MgHf₃N (Pm-3m, #221)
functional: DFT-LDA
minimum optical phonon frequency ω_min at the Γ point (imaginary modes negative): 132.9 cm^-1

RbAgZnS2 (C2/c)
functional: PET-OMat-S (machine-learned potential)
K0: 39 GPa

HfRh₂Ni (P4/mmm, #123)
functional: DFT (PBEsol)
density of electronic states g(E) within roughly 0.2 eV on either side of the Fermi level: 1.010 states/eV per atom
mean Fermi velocity ⟨vF⟩: 3.178 10⁵ m/s

Au2Cu2SnSb (I4mm), +2% biaxial strain in the (001) plane
functional: r2SCAN meta-GGA
minimum optical phonon frequency ω_min at the Γ point (imaginary modes negative): -33.09 cm^-1

Cu₂CdTiS₄ (I-42m, #121)
functional: HSE06 hybrid DFT
minimum optical phonon frequency ω_min at the Γ point (imaginary modes negative): 61.82 cm^-1

MgZn₂Se₃ (P3m1, #156)
functional: PET-OMat-S (machine-learned potential)
minimum optical phonon frequency ω_min at the Γ point (imaginary modes negative): 46.59 cm^-1
lattice thermal conductivity (κxx + κyy + κzz)/3 at 300 K: 11.29 W m-1 K-1
lattice thermal conductivity perpendicular to the c axis at 300 K: 11.75 W m-1 K-1
c-axis lattice thermal conductivity at 300 K: 10.39 W m-1 K-1
orientation-averaged phonon thermal conductivity at 300 K for isotopically pure material: 11.85 W m-1 K-1
lab value: MgZn2Se3 (alloy, P63mc): thermal conductivity 2.287 W/(m K) (295 K, photopyroelectric calorimetry)

lithium hydrogen selenide (Ama2, #40)
functional: AFQMC
cohesive energy: 2.966 eV/atom

TiMoRu3Co3 (P-4m2)
functional: SevenNet-0 (machine-learned potential)
mean atomic volume: 13.0 Å³/atom